First-principles data

[DFT-PBE] gamma-TiCu [P4/nmm, No. 129]: V/N = 14 Å^3/atom; vs measured: volume 14.22 Å³/atom (diffraction)